First-principles data

Formula  Symmetry  System  Functional  Volume [Å³ per atom]  measured
tetragonal PdBaGe3  I4mm, no. 107  -2% uniaxial strain along [110]  DFT-PBEsol  21.0  -
tetragonal Sc7ZrSb4  I-42m, no. 121  -  SOGGA  22.3  -
C40 TiSi2  P6222  -  rMS-RPBEl  14.1  TiSi2 (Fddd): volume = 14.14 Å³/atom (diffraction)
1T-PdSe2  P-3m1  -  DFT (r2SCAN)  20.5  PdSe2 (Pbca): volume = 21.20 Å³/atom (diffraction)
tetragonal AgZnZr  I4mm, no. 107  -  PET-OMAD-S (machine-learned potential)  17.2  -
rhombohedral Se  R-3, no. 148  at 4 GPa  DFT (LDA)  21.5  Se (R-3) at ambient pressure: volume = 27.51 Å³/atom (diffraction)
rutile SnO2  P4_2/mnm, no. 136  -0.8% uniaxial strain along [110]  rigid-ion Morse (force field)  11.9  unstrained SnO2 (P42/mnm): volume = 11.92 Å³/atom (diffraction)
L21 AlFe2Ti  -  -  PET-OMat-S (machine-learned potential)  12.3  -
orthorhombic ordered Hf1.75Ti0.25N  Imm2, no. 44  -  DFT (r2SCAN)  15.0  -
tetragonal SeO2  P4_2/mbc, no. 135  -  DFT (LDA)  13.6  volume = 14.75 Å³/atom (286 K, diffraction)
chalcopyrite CdSiAs2  I-42d  -  DFT-PBEsol  23.7  -
trigonal CrWSi2C4  P3m1, no. 156  -  DFT (r2SCAN)  11.3  -
orthorhombic Al2In2As3P  Pmm2, no. 25  -  DFT-PBEsol  24.6  -
RuPd  P-3m1  -  r2SCAN+rVV10  14.1  -
CaZnGe  Cmcm  -  PET-OMat-S (machine-learned potential)  21.8  -
cubic PdLa3Ba  Pm-3m, no. 221  -  mBEEF  40.9  -
tetragonal NaCs2SbSe4  I-42m, no. 121  -  MACE-MPA-0+D3(BJ) (machine-learned potential)  34.2  -
Mg2Zn5Te7  R3m  -  DFT-PBEsol  29.4  -
rhombohedral Cr2Ge2STe3  R3m, no. 160  -  DFT (r2SCAN)  23.1  -
rhombohedral Pb4SSe2Te  R3m, no. 160  at 2 GPa  DFT (r2SCAN)  28.9  -
trigonal Ga5InN3As3  P3m1, no. 156  -  DFT (r2SCAN)  17.4  -
trigonal SnZrS2Te2  P3m1, no. 156  +0.75% uniaxial strain along [11-20]  DFT (LDA)  25.7  -
cubic IrMnTe  F-43m, no. 216  -  MACE-MPA-0 (machine-learned potential)  19.3  -
rhombohedral Sr4Te3  R-3m, no. 166  -  LC-ωPBE  40.7  -